Q: What does GLLB-SC give for sodium yttrium bromide (Na3YBr6) (space group Fm-3m, cubic) (under an applied pressure of 6 GPa)?
A: The calculated smallest direct gap is 6.915 eV.

Task: estimate the DFT-HSE06 result for LiPtO6Cl (space group P312, trigonal).
Answer: calculated smallest direct gap 2.860 eV

Task: estimate the DFT-PBEsol result for NbVO4 (space group Pmn21, orthorhombic) (under uniaxial strain of +2.25% in the [010] direction).
Answer: net magnetization 0.32 Bohr magnetons per atom

Task: estimate the DFT-PBE result for IrRu (space group P4/mmm, tetragonal).
Answer: atomic volume 14.1 Å³ per atom

Q: What does PBE+SOC give for Mg2HgZnO4 (space group P4mm) (+1.2% shear strain between [110] and [001]) (remark: doubtful)?
A: The electronic density of states near the Fermi level (within about 0.2 eV) is 0.032 states/eV per atom.

Task: estimate the DFT-PBEsol result for LiRhGa2 (space group Fm-3m, cubic).
Answer: electronic density of states near the Fermi level (within about 0.2 eV) 0.382 states/eV per atom, Fermi-surface average of v_F 8.315 10⁵ m/s, polycrystalline shear modulus in the Voigt-Reuss-Hill approximation 42.24 GPa, E_Hill 113.7 GPa, single-crystal elastic constant C11 140.8 GPa and single-crystal elastic constant C12 114.0 GPa

Experiment gives unstrained NaF (Fm-3m) a highest zone-centre phonon of 250.5 cm⁻¹.
Task: estimate the DFT-PBEsol result for NaF (space group Fm-3m) (on the lattice of AgF) (remark: without LO-TO splitting).
Answer: highest optical phonon frequency at Γ 148 cm-1

Task: estimate the DFT (LDA) result for Ge2SSe (space group Pmn21, orthorhombic) (strained +3.6% in shear between [100] and [001]) (remark: doubtful: it includes the strain energy of another functional's geometry).
Answer: strain energy 2.510 meV atom⁻¹